Benchmark for B3S3Br3 (P21/c)

### Volume
| source | value | notes |
|---|---|---|
| measured | 26.09 Å³/atom | diffraction |
| r²SCAN+rVV10 | 24.58 Å³/atom | calculated |